[GGA-PBEsol] Co5Pt2Pd (R3m), spins alternating (11-20) planes: V/N = 12 Å3/atom
[SevenNet-l3i5+D3(BJ) (machine-learned potential)] rhombohedral CaAsO3 (R-3): V/N = 12 Å3/atom
[HSE06+D3(BJ)] C6H8N2O2 (P21/c), at 4 GPa: V/N = 7 Å3/atom; vs measured: C6H8N2O2 (P21/c) at ambient pressure: volume = 9.31 Å³/atom (293 K, diffraction)
[GGA-PBEsol] orthorhombic CoTaSc2 (Imm2), (010)-plane biaxial strain: +1%: V/N = 18 Å3/atom
[GGA-PBEsol] La2IrO5 (I4/m), -1.6% biaxial strain in the (100) plane: V/N = 14 Å3/atom
[optPBE-vdW] β-InSe (P63/mmc): V/N = 32 Å3/atom
[PET-OMat-S (machine-learned potential)] monoclinic Ge6Se5Te (C2/m), under 0.5 GPa: V/N = 24 Å3/atom
[vdW-DF2] Zr5AlC2 (P-6m2): V/N = 19 Å3/atom
[MACE-MPA-0 (machine-learned potential)] hexagonal NiYbAs (P-62m), under 6 GPa: V/N = 16 Å3/atom
[GGA-PBEsol] cubic AuPt (Pm-3m): V/N = 16 Å3/atom
[GGA-PBEsol] HfSiC2 (R3m): V/N = 13 Å3/atom
[GGA-PBEsol] cubic HgCdBe6Te8 (F-43m): V/N = 25 Å3/atom
[PET-MAD-S 1.6 (machine-learned potential)] tetragonal ordered In0.5Al0.5Te (I4/mcm), starting from the C2/c structure: V/N = 31 Å3/atom
[DFT-LDA] L11 CuPt: V/N = 13 Å3/atom
[SevenNet-0 (machine-learned potential)] Hf2Ni3CuAl2 (P3m1), at 6 GPa: V/N = 14 Å3/atom
[SevenNet-0 (machine-learned potential)] tetragonal Ga3Co2Fe (P4/mmm), (001)-plane biaxial strain: +3%: V/N = 12 Å3/atom
[r²SCAN] rhombohedral PbInPd4Mn2 (R-3m): V/N = 17 Å3/atom
[PET-OMAD-S (machine-learned potential)] orthorhombic K2SiAsP (Ima2): V/N = 28 Å3/atom
[HSE03] orthorhombic Ni2TaB4 (Immm), under 1.5 GPa: V/N = 8 Å3/atom
[r²SCAN+rVV10] orthorhombic CrSCl (Pmmn): V/N = 20 Å3/atom
[GGA-PBEsol] orthorhombic Al6CoCu4Fe (Amm2): V/N = 12 Å3/atom
[rVV10] monoclinic C8H4N2Se2 (P21/c): V/N = 12 Å3/atom
[r²SCAN] cubic NbCu (Pm-3m): V/N = 15 Å3/atom
[MACE-MPA-0 (machine-learned potential)] trigonal IrRu2O6 (P-3m1), (0001)-plane biaxial strain: +1.6%: V/N = 10 Å3/atom